First-principles data

DFT (PBEsol) gives Ta7W5 in Cmmm a volume of 16.7 Å³/atom.
DFT (r2SCAN) gives Zr3InN2 in P63/mmc (at 4 GPa) a volume of 15.3 Å³/atom.
PBE0 gives ScInGaCrO6 in R3 a volume of 10.9 Å³/atom.
r2SCAN+rVV10 predicts that ZrCrSb in Pnma (-0.8% uniaxial strain along [010]) has a volume of 19.7 Å³/atom.
GAM predicts that Mg2MnWO6 in P21/c (no spin) has a volume of 10.2 Å³/atom.
hybrid DFT (HSE06) predicts that La4PtO8 in Cmmm has a volume of 14.4 Å³/atom.
DFT (r2SCAN) predicts that ScVFe2C in P4/mmm (remark: doubtful: a missing or small moment may come from starting with too little spin, or none) has a volume of 11.8 Å³/atom.
DFT-LDA gives Ca2IrO4 in I4/mmm a volume of 12.3 Å³/atom. Measurements on Ca2IrO4 (P-62m) find a volume of 11.70 Å³/atom (diffraction).
rVV10 gives C6H16O14 in P-1 a volume of 7.4 Å³/atom. Experiment gives C6H16O14 (P-1) a volume of 7.50 Å³/atom (295 K, diffraction).
DFT (PBEsol) gives CuAg3Hg2Si2S8 in P1 (at 0.5 GPa) a volume of 20.7 Å³/atom.
DFT (PBEsol) predicts that cubic perovskite KNiF3 (-0.75% biaxial strain in the (001) plane) has a volume of 12.4 Å³/atom.
r2SCAN+D3(BJ) gives C24H14N2O2Te2 in P21/c a volume of 10.8 Å³/atom.
rev-vdW-DF2 predicts that Bi2OS2 in P4/nmm (-0.75% biaxial strain in the (001) plane) has a volume of 21.8 Å³/atom.
SevenNet-l3i5+D3(BJ) (machine-learned potential) predicts that K4ThSe4 in C2/m has a volume of 35.4 Å³/atom.
r2SCAN+rVV10 predicts that GeC in P3m1 (-1% biaxial strain in the (0001) plane) has a volume of 12.5 Å³/atom.
DFT (PBEsol) gives PbCd2Se3 in P3m1 a volume of 31.3 Å³/atom.